Relaxed structures from a DFT study of interstitial Pt in LiNbO3 (R3c)

They can include metastable forms and reference structures, such as a clean host or a free molecule. Learned potentials proposed many of the starting structures, and made any amorphous part.

A periodic cell (Li16Nb16O48Pt, charge +4), relaxed in HSE06:
81
Lattice="-5.1376 -8.8986 0 -10.2753 0 0 -5.1376 -2.9662 -9.2559" pbc="T T T"
Li -17.964 -7.467 -9.176
Li -12.782 -7.455 -8.83
Nb -17.993 -10.453 -8.542
Nb -15.362 -6.007 -8.526
Nb -10.276 -5.976 -8.517
Nb -12.827 -10.439 -8.421
O -9.352 -10.683 -7.681
O -14.49 -10.624 -7.662
O -17.355 -8.936 -7.677
O -9.259 -7.297 -7.698
O -6.729 -6.249 -7.695
O -14.757 -4.472 -7.664
O -9.645 -4.455 -7.679
O -12.179 -8.932 -7.591
O -14.359 -7.305 -7.63
O -11.893 -6.226 -7.593
O -11.841 -2.864 -7.647
O -6.723 -2.886 -7.638
Li -7.712 -4.588 -7.133
Li -10.215 -8.951 -6.987
Li -15.412 -8.909 -6.982
Li -12.841 -4.53 -7.042
Nb -7.688 -7.51 -6.25
Nb -10.355 -2.988 -6.266
Nb -5.114 -3.047 -6.25
Nb -12.81 -7.45 -6.14
O -8.72 -8.797 -5.383
O -16.344 -7.708 -5.363
O -8.344 -5.943 -5.428
O -6.103 -4.368 -5.351
O -8.643 -3.202 -5.382
O -16.056 -10.41 -5.32
O -10.883 -10.427 -5.341
O -13.843 -8.784 -5.304
O -11.202 -7.675 -5.264
O -13.485 -5.935 -5.292
O -11.277 -4.33 -5.329
O -13.761 -3.247 -5.33
Li -17.984 -10.391 -4.687
Li -15.44 -6.03 -4.706
Li -10.226 -6.012 -4.711
Li -7.696 -1.514 -4.636
Nb -7.782 -4.443 -4.17
Nb -10.252 -9.049 -3.95
Nb -12.835 -4.475 -3.999
Nb -15.344 -8.928 -3.937
O -9.291 -4.754 -3.061
O -4.1 -1.402 -3.055
O -11.875 -9.232 -3.037
O -6.814 -9.04 -3.017
O -9.497 -7.482 -3.025
O -14.784 -7.408 -3.041
O -6.811 -5.873 -2.996
O -11.828 -5.82 -3.048
O -4.203 -4.7 -3.022
O -7.115 -3.086 -3.023
O -12.178 -2.964 -3.046
O -9.283 -1.35 -3.019
Li -12.844 -7.556 -2.36
Li -10.2 -3.024 -2.382
Li -5.184 -2.97 -2.378
Pt -7.694 -7.464 -2.077
Nb -10.424 -5.962 -1.686
Nb -5.034 -5.876 -1.673
Li -7.72 -4.472 -1.67
Nb -2.512 -1.683 -1.642
Nb -7.687 -1.543 -1.598
O -8.34 -8.869 -0.814
O -6.173 -7.344 -0.807
O -8.549 -6.166 -0.822
O -13.456 -8.928 -0.727
O -11.277 -7.305 -0.744
O -13.8 -6.197 -0.698
O -10.88 -4.493 -0.722
O -5.871 -4.497 -0.729
O -8.645 -2.945 -0.742
O -3.554 -2.855 -0.711
O -11.19 -1.779 -0.726
O -6.058 -1.788 -0.729
Li -10.251 -0.083 -0.092
Li -5.143 -0.066 -0.098

A periodic cell (Li16Nb16O48Pt, charge +3, net moment 1 μB), relaxed in HSE06 with forces of up to 0.23 eV/Å left:
81
Lattice="-5.1376 -8.8986 0 -10.2753 0 0 -5.1376 -2.9662 -9.2559" pbc="T T T"
Nb -10.339 -5.98 -8.574
Nb -18.037 -10.339 -8.545
Nb -12.867 -10.331 -8.545
Nb -15.43 -5.904 -8.438
O -14.522 -10.551 -7.659
O -9.392 -10.587 -7.675
O -17.404 -8.84 -7.655
O -9.323 -7.21 -7.659
O -9.653 -4.41 -7.695
O -11.89 -2.797 -7.7
O -12.241 -8.833 -7.64
O -14.455 -7.248 -7.585
O -11.954 -6.133 -7.63
O -6.817 -6.117 -7.623
O -14.799 -4.4 -7.575
O -6.748 -2.753 -7.637
Li -15.494 -8.886 -7
Li -10.282 -8.887 -6.973
Li -12.886 -4.393 -6.955
Li -7.721 -4.437 -6.942
Nb -10.289 -3.038 -6.465
Nb -12.879 -7.375 -6.256
Nb -7.727 -7.357 -6.232
Nb -5.229 -2.902 -6.243
O -10.963 -10.297 -5.355
O -8.805 -8.652 -5.393
O -16.155 -10.414 -5.315
O -13.877 -8.731 -5.322
O -16.385 -7.645 -5.325
O -11.259 -7.597 -5.314
O -13.502 -5.865 -5.331
O -8.368 -5.859 -5.331
O -11.298 -4.205 -5.326
O -6.201 -4.215 -5.334
O -8.774 -3.159 -5.323
O -13.781 -3.071 -5.339
Li -10.279 -5.888 -4.675
Li -5.211 -5.879 -4.662
Li -7.726 -1.523 -4.673
Pt -2.578 -1.498 -4.408
Nb -15.326 -8.843 -3.97
Li -10.285 -2.992 -3.958
Nb -10.388 -8.793 -3.936
Nb -12.868 -4.526 -3.899
Nb -7.733 -4.433 -3.902
O -6.851 -9.126 -3.108
O -4.134 -1.346 -3.122
O -11.95 -9.095 -3.022
O -14.812 -7.384 -3.002
O -9.674 -7.364 -3.015
O -11.882 -5.79 -3.024
O -6.737 -5.735 -3.024
O -9.418 -4.574 -3.032
O -4.228 -4.646 -3.031
O -7.133 -2.896 -3.036
O -9.39 -1.371 -3.029
O -12.077 -3.022 -2.924
Li -7.743 -7.397 -2.375
Li -5.19 -2.951 -2.389
Li -12.867 -7.417 -2.242
Li -10.296 -2.942 -1.869
Nb -10.306 -5.897 -1.569
Nb -5.185 -5.916 -1.588
Nb -7.752 -1.483 -1.573
Nb -2.588 -1.476 -1.496
O -8.385 -8.856 -0.705
O -13.514 -8.842 -0.743
O -11.323 -7.202 -0.721
O -6.191 -7.227 -0.721
O -13.832 -6.13 -0.71
O -8.67 -6.127 -0.704
O -10.918 -4.39 -0.656
O -5.824 -4.389 -0.705
O -3.603 -2.796 -0.712
O -6.111 -1.689 -0.73
O -8.757 -2.768 -0.647
O -11.24 -1.657 -0.626
Li -10.351 -8.873 -0.179
Li -7.767 -4.433 -0.059
Li -5.143 -8.851 -0.025
Li -2.578 -4.446 -0.018

A periodic cell (Li16Nb16O48Pt, charge +2), relaxed in HSE06 with forces of up to 0.20 eV/Å left:
81
Lattice="-5.1376 -8.8986 0 -10.2753 0 0 -5.1376 -2.9662 -9.2559" pbc="T T T"
Li -10.367 -3.068 -9.241
Li -12.811 -7.53 -8.848
Nb -17.969 -10.43 -8.579
Nb -12.868 -10.474 -8.488
Nb -15.382 -5.989 -8.548
Nb -10.26 -6.016 -8.549
O -9.321 -10.653 -7.688
O -17.34 -8.917 -7.697
O -9.269 -7.342 -7.693
O -6.743 -6.22 -7.708
O -14.726 -4.459 -7.699
O -11.822 -2.846 -7.681
O -14.513 -10.597 -7.64
O -12.227 -8.962 -7.61
O -14.394 -7.296 -7.64
O -11.909 -6.281 -7.625
O -9.72 -4.545 -7.601
O -6.654 -2.805 -7.63
Li -7.702 -4.498 -7.225
Li -10.273 -8.959 -7.003
Li -15.409 -8.904 -6.986
Li -12.796 -4.548 -7.017
Nb -7.71 -7.504 -6.259
Nb -5.068 -3.009 -6.282
Nb -12.822 -7.444 -6.159
Nb -10.327 -2.982 -6.242
O -6.107 -4.33 -5.483
O -8.699 -8.797 -5.362
O -16.359 -7.692 -5.372
O -8.343 -5.938 -5.422
O -8.629 -3.157 -5.429
O -16.091 -10.4 -5.312
O -10.861 -10.415 -5.333
O -13.863 -8.786 -5.309
O -11.197 -7.682 -5.286
O -13.482 -5.95 -5.317
O -11.261 -4.329 -5.346
O -13.738 -3.23 -5.32
Li -15.431 -5.982 -4.71
Li -10.246 -5.97 -4.737
Li -7.694 -1.515 -4.664
Li -12.841 -1.505 -4.593
Nb -7.695 -4.446 -4.181
Nb -15.381 -8.944 -3.953
Nb -10.273 -9.035 -3.945
Nb -12.809 -4.427 -3.934
O -6.537 -5.517 -3.168
O -14.8 -7.409 -3.07
O -11.763 -5.833 -3.065
O -9.22 -4.759 -3.057
O -7.145 -2.957 -3.067
O -11.893 -9.174 -3.041
O -6.834 -9.135 -3.014
O -9.509 -7.511 -3.023
O -4.105 -4.712 -2.965
O -12.174 -2.988 -3.012
O -4.127 -1.381 -2.991
O -9.315 -1.332 -3.011
Li -12.864 -7.499 -2.375
Li -5.145 -3.02 -2.354
Li -10.264 -2.983 -2.347
Pt -7.708 -7.558 -2.08
Nb -10.367 -5.966 -1.706
Nb -5.111 -5.959 -1.678
Li -7.721 -4.452 -1.701
Nb -7.689 -1.546 -1.624
Nb -2.614 -1.534 -1.5
O -6.143 -7.418 -0.806
O -8.524 -6.169 -0.829
O -8.651 -2.935 -0.761
O -13.451 -8.919 -0.742
O -11.24 -7.299 -0.746
O -13.802 -6.215 -0.742
O -5.913 -4.553 -0.732
O -10.861 -4.494 -0.74
O -3.607 -2.957 -0.748
O -11.2 -1.777 -0.728
O -6.077 -1.797 -0.718
O -3.292 -0.372 -0.246
Li -10.236 -0.093 -0.068
Li -12.839 -4.512 -0.02

A periodic cell (Li16Nb16O48Pt, charge +1, net moment 1 μB), relaxed in HSE06 with forces of up to 0.14 eV/Å left:
81
Lattice="-5.1376 -8.8986 0 -10.2753 0 0 -5.1376 -2.9662 -9.2559" pbc="T T T"
Li -12.825 -7.422 -8.857
Nb -17.96 -10.366 -8.592
Nb -12.805 -10.36 -8.582
Nb -15.369 -5.902 -8.571
Nb -10.275 -5.928 -8.587
O -14.469 -10.596 -7.739
O -9.328 -10.574 -7.706
O -17.331 -8.845 -7.687
O -9.247 -7.22 -7.708
O -6.725 -6.139 -7.7
O -14.739 -4.392 -7.705
O -9.631 -4.412 -7.707
O -11.838 -2.774 -7.695
O -6.679 -2.764 -7.681
O -12.207 -8.862 -7.629
O -14.376 -7.218 -7.641
O -11.88 -6.143 -7.65
Li -7.685 -4.445 -7.132
Li -15.388 -8.895 -6.99
Li -10.254 -8.86 -7.042
Li -12.822 -4.451 -6.994
Nb -7.676 -7.421 -6.277
Nb -10.267 -2.931 -6.313
Nb -5.101 -2.903 -6.285
Nb -12.85 -7.384 -6.202
O -16.02 -10.321 -5.435
O -10.878 -10.321 -5.367
O -8.699 -8.697 -5.375
O -16.344 -7.6 -5.356
O -8.342 -5.869 -5.427
O -13.425 -5.843 -5.395
O -6.086 -4.27 -5.407
O -11.262 -4.246 -5.375
O -13.724 -3.128 -5.423
O -8.62 -3.141 -5.427
O -13.837 -8.7 -5.324
O -11.183 -7.567 -5.346
Li -17.907 -10.301 -4.763
Li -15.361 -5.923 -4.754
Li -12.838 -10.36 -4.662
Li -10.254 -5.867 -4.692
Nb -7.69 -4.435 -4.128
Nb -10.306 -8.77 -3.975
Nb -12.747 -4.35 -3.962
Nb -15.387 -8.915 -3.92
O -4.195 -5.038 -3.184
O -11.92 -9.096 -3.074
O -6.799 -9.128 -3.091
O -9.625 -7.316 -3.06
O -9.259 -4.654 -3.051
O -7.15 -2.957 -3.065
O -11.991 -2.879 -3.079
O -9.266 -1.329 -3.053
O -11.807 -5.683 -3.034
O -6.752 -5.673 -3.009
O -4.161 -1.12 -2.96
O -14.813 -7.484 -2.947
Pt -4.52 -3.097 -2.874
Li -12.863 -7.361 -2.353
Li -7.676 -7.421 -2.394
Li -10.169 -2.967 -2.381
Li -7.682 -4.417 -1.665
Nb -10.27 -5.886 -1.628
Nb -5.156 -5.91 -1.606
Nb -7.658 -1.452 -1.635
Nb -2.479 -1.454 -1.648
O -6.139 -7.262 -0.754
O -11.258 -7.213 -0.752
O -8.631 -2.851 -0.761
O -3.53 -2.818 -0.772
O -8.276 -8.857 -0.741
O -13.456 -8.845 -0.749
O -13.792 -6.102 -0.725
O -8.595 -6.036 -0.735
O -10.883 -4.379 -0.739
O -11.163 -1.662 -0.717
O -6.076 -1.659 -0.7
O -5.927 -4.479 -0.636
Li -15.382 -8.866 -0.07
Li -10.223 -8.886 -0.095
Li -12.806 -4.435 -0.021

A periodic cell (Li16Nb16O48Pt), relaxed in HSE06:
81
Lattice="-5.1376 -8.8986 0 -10.2753 0 0 -5.1376 -2.9662 -9.2559" pbc="T T T"
Li -17.931 -7.425 -9.212
Li -12.829 -7.433 -8.842
Nb -17.969 -10.369 -8.596
Nb -12.802 -10.4 -8.613
Nb -15.406 -5.865 -8.604
Nb -10.255 -5.938 -8.553
O -14.465 -10.603 -7.754
O -9.332 -10.574 -7.722
O -12.231 -8.872 -7.653
O -17.34 -8.844 -7.686
O -14.386 -7.204 -7.655
O -6.717 -6.15 -7.666
O -14.752 -4.38 -7.713
O -9.659 -4.408 -7.654
O -11.82 -2.759 -7.712
O -6.659 -2.768 -7.692
O -9.285 -7.254 -7.646
O -11.893 -6.141 -7.637
Li -7.68 -4.438 -7.154
Li -15.379 -8.892 -6.996
Li -10.298 -8.894 -7.05
Li -12.823 -4.441 -6.993
Nb -7.673 -7.425 -6.262
Nb -10.266 -2.921 -6.306
Nb -5.071 -2.914 -6.254
Nb -12.892 -7.373 -6.229
O -13.621 -3.118 -5.563
O -16.014 -10.295 -5.437
O -10.879 -10.299 -5.417
O -8.688 -8.708 -5.365
O -11.201 -7.572 -5.356
O -8.357 -5.877 -5.412
O -13.428 -5.83 -5.389
O -6.096 -4.285 -5.431
O -11.242 -4.225 -5.365
O -8.607 -3.13 -5.427
O -13.84 -8.697 -5.335
O -16.346 -7.594 -5.339
Li -17.883 -10.286 -4.754
Li -15.359 -5.927 -4.756
Li -12.845 -10.351 -4.658
Li -10.295 -5.855 -4.684
Nb -7.7 -4.436 -4.127
Nb -10.314 -8.753 -4.007
Nb -12.782 -4.307 -3.966
Nb -15.402 -8.912 -3.886
O -4.225 -5.027 -3.2
O -11.9 -9.118 -3.075
O -6.774 -9.119 -3.084
O -9.641 -7.317 -3.074
O -9.271 -4.646 -3.053
O -7.151 -2.96 -3.064
O -11.932 -2.859 -3.087
O -11.823 -5.659 -3.032
O -6.761 -5.668 -3.008
Pt -4.531 -3.076 -2.997
O -9.244 -1.319 -3.041
O -4.133 -1.116 -2.999
O -14.79 -7.462 -2.947
Li -7.675 -7.469 -2.357
Li -12.858 -7.351 -2.361
Li -10.158 -2.928 -2.372
Nb -2.598 -1.6 -1.667
Nb -10.287 -5.879 -1.637
Nb -5.143 -5.886 -1.616
Li -7.68 -4.427 -1.649
Nb -7.634 -1.466 -1.629
O -8.268 -8.885 -0.763
O -11.27 -7.217 -0.77
O -6.134 -7.245 -0.767
O -8.604 -6.041 -0.761
O -8.61 -2.86 -0.762
O -13.45 -8.857 -0.749
O -13.788 -6.089 -0.724
O -10.897 -4.396 -0.718
O -11.17 -1.714 -0.744
O -6.052 -1.663 -0.692
O -5.908 -4.461 -0.628
O -3.42 -2.773 -0.463
Li -15.416 -8.893 -0.103
Li -10.209 -8.882 -0.081

A periodic cell (Li16Nb16O48Pt, charge -1, net moment 1 μB), relaxed in HSE06 with forces of up to 0.12 eV/Å left:
81
Lattice="-5.1376 -8.8986 0 -10.2753 0 0 -5.1376 -2.9662 -9.2559" pbc="T T T"
Li -17.914 -7.445 -9.226
Li -12.818 -7.421 -8.851
Nb -17.96 -10.431 -8.67
Nb -15.379 -5.885 -8.663
Nb -12.812 -10.395 -8.62
Nb -10.256 -5.933 -8.54
O -14.467 -10.604 -7.744
O -9.336 -10.554 -7.717
O -17.368 -8.86 -7.661
O -12.228 -8.875 -7.653
O -14.379 -7.222 -7.65
O -6.708 -6.151 -7.654
O -14.777 -4.392 -7.69
O -11.815 -2.771 -7.701
O -6.68 -2.776 -7.697
O -9.298 -7.253 -7.634
O -11.896 -6.136 -7.627
O -9.655 -4.407 -7.629
Li -7.679 -4.461 -7.206
Li -10.281 -8.894 -7.053
Li -15.393 -8.911 -7.018
Li -12.837 -4.451 -6.997
Nb -7.614 -7.442 -6.333
Nb -10.273 -2.922 -6.292
Nb -5.044 -2.904 -6.336
Nb -12.91 -7.38 -6.23
O -13.634 -3.129 -5.539
O -16.026 -10.293 -5.431
O -10.873 -10.292 -5.4
O -11.217 -7.562 -5.354
O -8.341 -5.872 -5.418
O -13.439 -5.837 -5.382
O -11.244 -4.231 -5.352
O -6.082 -4.211 -5.362
O -8.622 -3.115 -5.397
O -13.833 -8.712 -5.326
O -8.697 -8.661 -5.325
O -16.325 -7.595 -5.338
Li -17.9 -10.264 -4.773
Li -15.363 -5.908 -4.758
Li -12.817 -10.368 -4.664
Li -10.283 -5.874 -4.687
Nb -7.687 -4.491 -4.19
Nb -10.297 -8.778 -4.071
Nb -12.791 -4.304 -3.96
Nb -15.405 -8.908 -3.879
O -4.236 -5.018 -3.198
O -11.903 -9.107 -3.063
O -6.776 -9.112 -3.075
O -9.675 -7.326 -3.057
O -11.934 -2.855 -3.078
O -11.849 -5.656 -3.028
O -6.758 -5.674 -3.005
O -9.284 -4.642 -3.014
Pt -4.529 -3.068 -2.966
O -7.171 -2.947 -3.005
O -9.262 -1.313 -3.028
O -4.129 -1.113 -2.981
O -14.786 -7.458 -2.944
Li -7.701 -7.473 -2.371
Li -12.848 -7.373 -2.375
Li -10.151 -2.93 -2.372
Nb -10.253 -5.867 -1.688
Li -7.717 -4.387 -1.684
Nb -2.616 -1.61 -1.666
Nb -7.566 -1.495 -1.705
Nb -5.154 -5.878 -1.613
O -8.277 -8.883 -0.756
O -6.13 -7.249 -0.763
O -8.593 -6.053 -0.757
O -13.44 -8.851 -0.742
O -11.27 -7.178 -0.737
O -13.801 -6.073 -0.726
O -10.902 -4.397 -0.708
O -8.623 -2.831 -0.709
O -11.174 -1.712 -0.742
O -6.028 -1.665 -0.675
O -5.916 -4.456 -0.615
O -3.402 -2.765 -0.42
Li -15.402 -8.909 -0.146
Li -10.209 -8.865 -0.084

A periodic cell (Li16Nb16O48Pt, charge -2), relaxed in HSE06 with forces of up to 0.11 eV/Å left:
81
Lattice="-5.1376 -8.8986 0 -10.2753 0 0 -5.1376 -2.9662 -9.2559" pbc="T T T"
Nb -17.923 -10.418 -8.604
Nb -12.862 -10.42 -8.597
Nb -15.423 -5.872 -8.581
Nb -10.284 -5.955 -8.524
O -12.238 -8.813 -7.782
O -14.486 -10.624 -7.654
O -9.276 -7.251 -7.675
O -14.406 -7.238 -7.665
O -6.8 -6.184 -7.681
O -11.916 -6.116 -7.668
O -9.625 -4.418 -7.658
O -9.244 -10.614 -7.553
O -17.333 -8.954 -7.577
O -14.82 -4.408 -7.635
O -11.878 -2.813 -7.584
O -6.71 -2.77 -7.6
Li -15.361 -8.912 -6.987
Li -10.35 -8.876 -6.983
Li -7.665 -4.441 -6.987
Li -12.892 -4.497 -6.924
Nb -12.906 -7.439 -6.267
Nb -7.681 -7.352 -6.239
Nb -10.229 -3.001 -6.24
Nb -5.212 -2.864 -6.216
Li -17.926 -10.257 -5.882
O -11.215 -10.119 -5.582
O -8.769 -8.622 -5.453
O -16.049 -10.371 -5.385
O -13.902 -8.748 -5.367
O -11.23 -7.55 -5.398
O -13.463 -5.951 -5.35
O -8.322 -5.841 -5.355
O -13.665 -3.367 -5.436
O -16.367 -7.63 -5.295
O -11.211 -4.317 -5.306
O -6.116 -4.253 -5.315
O -8.627 -3.175 -5.319
Li -12.91 -10.341 -4.697
Li -10.246 -5.972 -4.608
Li -15.321 -5.892 -4.623
Nb -10.41 -8.855 -4.036
Pt -3.927 -2.169 -3.987
Nb -15.447 -8.952 -3.907
Nb -7.671 -4.468 -3.892
Nb -12.729 -4.383 -3.878
O -12.013 -9.135 -3.072
O -9.657 -7.306 -3.133
O -6.769 -9.146 -2.995
O -14.782 -7.484 -2.983
O -11.839 -5.852 -2.969
O -6.685 -5.783 -3.012
O -4.127 -4.877 -3.012
O -9.292 -4.674 -3.004
O -7.063 -2.955 -2.984
O -9.285 -1.365 -3.04
O -11.827 -3.184 -2.755
O -4.315 -0.95 -2.556
Li -12.862 -7.424 -2.418
Li -7.791 -7.494 -2.31
Li -10.088 -3.012 -2.236
Li -5.265 -3.085 -2.096
Nb -10.303 -5.995 -1.653
Nb -2.576 -1.608 -1.714
Nb -5.092 -5.959 -1.605
Nb -7.709 -1.48 -1.618
O -8.628 -6.232 -0.778
O -13.514 -8.894 -0.693
O -11.249 -7.364 -0.7
O -6.05 -7.265 -0.68
O -13.736 -6.166 -0.67
O -5.757 -4.424 -0.722
O -8.697 -2.818 -0.735
O -3.58 -2.835 -0.697
O -11.161 -1.767 -0.663
O -6.104 -1.719 -0.696
O -8.168 -8.886 -0.62
O -10.859 -4.545 -0.634
Li -4.989 -0.081 -0.174
Li -7.737 -4.536 -0.009
Li -12.818 -4.431 -0.038
Li -0.066 -0.064 -0.009

A periodic cell (Li16Nb16O48Pt, charge +6, net moment 2 μB), relaxed in DD-RSH-CAM with forces of up to 0.12 eV/Å left:
81
Lattice="-5.1376 -8.8986 0 -10.2753 0 0 -5.1376 -2.9662 -9.2559" pbc="T T T"
Li -7.722 -7.489 -9.127
Li -12.774 -7.459 -8.829
Nb -18.009 -10.446 -8.551
Nb -15.38 -6.032 -8.53
Nb -10.26 -5.971 -8.52
Nb -12.823 -10.438 -8.378
O -9.329 -10.708 -7.661
O -17.39 -8.926 -7.681
O -9.253 -7.269 -7.672
O -6.713 -6.251 -7.662
O -14.76 -4.465 -7.667
O -9.676 -4.467 -7.665
O -14.473 -10.626 -7.618
O -12.178 -8.921 -7.581
O -14.357 -7.269 -7.626
O -11.895 -6.238 -7.578
O -6.722 -2.878 -7.61
O -11.816 -2.825 -7.644
Li -10.181 -8.966 -7.126
Li -15.43 -8.889 -7.073
Li -7.742 -4.592 -7.146
Li -12.81 -4.501 -7.089
Nb -5.096 -3.175 -6.315
Nb -10.375 -2.96 -6.269
Nb -7.686 -7.525 -6.238
Nb -12.719 -7.381 -6.171
O -8.716 -8.801 -5.362
O -16.338 -7.748 -5.354
O -8.335 -5.989 -5.379
O -8.676 -3.259 -5.355
O -10.91 -10.48 -5.348
O -16.045 -10.402 -5.288
O -13.757 -8.798 -5.333
O -13.452 -5.962 -5.265
O -6.12 -4.383 -5.342
O -11.319 -4.286 -5.328
O -13.8 -3.283 -5.326
O -11.168 -7.658 -5.222
Li -10.268 -5.909 -4.816
Li -12.864 -1.576 -4.811
Li -15.45 -6.035 -4.707
Li -7.715 -1.609 -4.642
Nb -7.793 -4.458 -4.169
Nb -10.33 -9.215 -4.114
Nb -15.155 -8.892 -4.084
Nb -12.834 -4.467 -3.983
O -11.838 -9.26 -3.04
O -14.803 -7.428 -3.038
O -11.808 -5.776 -3.032
O -9.292 -4.823 -3.045
O -4.198 -4.717 -3.012
O -7.154 -3.108 -3.021
O -12.236 -2.934 -3.038
O -9.271 -1.311 -3.031
O -4.057 -1.317 -3.047
O -6.802 -8.906 -2.944
O -9.405 -7.501 -2.946
O -6.808 -5.88 -2.94
Li -5.22 -2.974 -2.374
Li -10.209 -2.947 -2.423
Li -12.811 -7.565 -2.337
Pt -7.691 -7.437 -2.034
Nb -5.032 -5.858 -1.671
Li -7.727 -4.462 -1.661
Nb -10.451 -5.875 -1.65
Nb -2.573 -1.72 -1.603
Nb -7.691 -1.546 -1.591
O -8.313 -8.852 -0.793
O -11.252 -7.266 -0.767
O -6.207 -7.313 -0.78
O -8.557 -6.174 -0.815
O -13.42 -8.929 -0.72
O -13.819 -6.228 -0.686
O -5.849 -4.501 -0.712
O -10.921 -4.442 -0.681
O -8.673 -2.922 -0.747
O -3.576 -2.885 -0.677
O -11.236 -1.753 -0.741
O -6.073 -1.814 -0.724
Li -10.245 -0.08 -0.138
Li -5.172 -0.058 -0.104

A periodic cell (Li16Nb16O48Pt, charge +5, net moment 1 μB), relaxed in DD-RSH-CAM:
81
Lattice="-5.1376 -8.8986 0 -10.2753 0 0 -5.1376 -2.9662 -9.2559" pbc="T T T"
Nb -12.973 -10.258 -8.603
Nb -10.311 -6.034 -8.568
Nb -18.054 -10.34 -8.54
Nb -15.406 -5.891 -8.421
O -9.41 -10.627 -7.685
O -17.428 -8.849 -7.653
O -9.704 -4.418 -7.659
O -11.907 -2.778 -7.68
O -6.831 -2.768 -7.658
O -14.541 -10.542 -7.644
O -12.27 -8.855 -7.618
O -14.426 -7.219 -7.57
O -9.311 -7.223 -7.603
O -11.925 -6.193 -7.631
O -6.781 -6.162 -7.591
O -14.802 -4.401 -7.518
Li -12.841 -4.482 -7.13
Li -15.515 -8.881 -7.001
Li -10.254 -8.908 -7
Li -7.792 -4.519 -6.935
Nb -10.308 -3.054 -6.467
Nb -5.446 -2.875 -6.407
Nb -12.849 -7.415 -6.285
Nb -7.67 -7.374 -6.221
O -10.922 -10.315 -5.355
O -16.187 -10.383 -5.261
O -8.629 -8.815 -5.282
O -13.863 -8.713 -5.307
O -16.36 -7.644 -5.331
O -11.219 -7.635 -5.332
O -13.457 -5.861 -5.341
O -8.337 -5.91 -5.319
O -11.366 -4.172 -5.339
O -6.231 -4.181 -5.341
O -8.826 -3.175 -5.31
O -13.772 -2.905 -5.266
Li -10.23 -5.876 -4.705
Li -5.245 -5.857 -4.677
Li -7.722 -1.546 -4.638
Pt -2.572 -1.461 -4.354
Nb -15.285 -8.85 -3.968
Li -10.286 -2.98 -3.953
Nb -10.394 -8.774 -3.938
Nb -12.873 -4.631 -3.948
Nb -7.735 -4.424 -3.891
O -6.85 -9.138 -3.102
O -4.203 -4.633 -3.067
O -12.175 -2.858 -3.126
O -4.089 -1.309 -3.089
O -11.907 -9.122 -3.003
O -14.841 -7.385 -2.986
O -9.7 -7.353 -3.014
O -11.874 -5.759 -2.977
O -6.726 -5.701 -3.015
O -9.421 -4.582 -3.042
O -7.155 -2.9 -3.022
O -9.365 -1.347 -3.023
Li -7.749 -7.383 -2.436
Li -5.194 -2.966 -2.402
Li -12.87 -7.443 -2.188
Li -10.248 -2.91 -1.848
Nb -10.329 -5.877 -1.569
Nb -5.19 -5.938 -1.589
Nb -7.722 -1.488 -1.559
Nb -2.595 -1.461 -1.439
O -13.467 -8.84 -0.747
O -8.397 -8.845 -0.677
O -11.321 -7.164 -0.706
O -6.21 -7.199 -0.708
O -13.845 -6.16 -0.711
O -8.669 -6.113 -0.693
O -10.895 -4.37 -0.669
O -5.776 -4.388 -0.697
O -3.574 -2.789 -0.665
O -6.113 -1.721 -0.705
O -8.763 -2.736 -0.62
O -11.241 -1.671 -0.619
Li -10.396 -8.886 -0.205
Li -15.395 -8.825 -0.142
Li -7.747 -4.387 -0.112
Li -12.827 -4.474 -0.007

A periodic cell (Li16Nb16O48Pt, charge +4), relaxed in DD-RSH-CAM with forces of up to 0.11 eV/Å left:
81
Lattice="-5.1376 -8.8986 0 -10.2753 0 0 -5.1376 -2.9662 -9.2559" pbc="T T T"
Li -17.967 -7.466 -9.179
Li -12.779 -7.451 -8.827
Nb -17.994 -10.454 -8.542
Nb -15.363 -6.007 -8.527
Nb -10.276 -5.974 -8.517
Nb -12.827 -10.44 -8.418
O -9.336 -10.702 -7.675
O -14.474 -10.64 -7.656
O -17.378 -8.938 -7.677
O -9.251 -7.276 -7.698
O -6.717 -6.264 -7.696
O -14.779 -4.478 -7.662
O -9.667 -4.46 -7.674
O -12.199 -8.934 -7.593
O -14.35 -7.284 -7.631
O -11.881 -6.241 -7.593
O -6.717 -2.865 -7.633
O -11.832 -2.841 -7.643
Li -7.714 -4.589 -7.141
Li -12.842 -4.529 -7.053
Li -10.212 -8.95 -6.995
Li -15.412 -8.905 -6.99
Nb -7.688 -7.51 -6.252
Nb -10.356 -2.986 -6.26
Nb -5.114 -3.048 -6.245
Nb -12.808 -7.451 -6.139
O -8.725 -8.778 -5.383
O -16.356 -7.721 -5.366
O -8.324 -5.948 -5.423
O -8.658 -3.225 -5.371
O -16.037 -10.412 -5.318
O -10.859 -10.43 -5.338
O -13.851 -8.76 -5.3
O -11.214 -7.691 -5.262
O -13.46 -5.939 -5.288
O -11.288 -4.308 -5.325
O -6.112 -4.349 -5.344
O -13.775 -3.268 -5.325
Li -17.984 -10.39 -4.697
Li -15.438 -6.03 -4.719
Li -10.226 -6.015 -4.722
Li -7.697 -1.511 -4.642
Nb -7.785 -4.45 -4.164
Nb -12.836 -4.477 -3.997
Nb -10.245 -9.047 -3.949
Nb -15.349 -8.922 -3.935
O -9.281 -4.765 -3.058
O -4.094 -1.387 -3.057
O -11.856 -9.249 -3.036
O -6.805 -9.038 -3.01
O -9.501 -7.49 -3.017
O -14.801 -7.408 -3.044
O -6.817 -5.869 -2.984
O -11.816 -5.799 -3.045
O -4.189 -4.72 -3.017
O -7.134 -3.097 -3.017
O -12.202 -2.966 -3.042
O -9.277 -1.325 -3.017
Li -12.844 -7.56 -2.365
Li -10.199 -3.018 -2.391
Li -5.185 -2.97 -2.387
Pt -7.695 -7.465 -2.074
Nb -10.421 -5.96 -1.689
Nb -5.038 -5.88 -1.676
Li -7.723 -4.473 -1.671
Nb -2.514 -1.682 -1.647
Nb -7.684 -1.546 -1.599
O -8.322 -8.865 -0.818
O -6.188 -7.333 -0.813
O -8.554 -6.185 -0.832
O -13.433 -8.935 -0.723
O -11.284 -7.283 -0.745
O -13.823 -6.217 -0.694
O -10.855 -4.499 -0.72
O -5.853 -4.502 -0.732
O -8.651 -2.926 -0.744
O -3.561 -2.828 -0.708
O -11.205 -1.794 -0.728
O -6.07 -1.803 -0.728
Li -10.249 -0.087 -0.1
Li -5.145 -0.064 -0.106
